DFT results

Within HSE06, Mo3Sb6As [I4/mmm] is found to have a calculated electronic band gap of 0.00 eV. Within r2SCAN+U, majindeite (Mg₂Mo₃O₈) is found to have a D_calc of 5.41 g/cm³ and a ΔE vs. competing phases of 68 meV atom⁻¹. Ni₈Zn₃GeSi₁₂ [Imm2] was studied in r²SCAN, where its enthalpy of formation equals -0.34 eV per atom. Within HSE06, strontium aluminate [Pnma] is found to have a calculated smallest direct gap of 6.25 eV. Experiment gives SrAl2O4 (P21) an optical gap of 6.5 eV (onset of fundamental absorption in VUV spectra).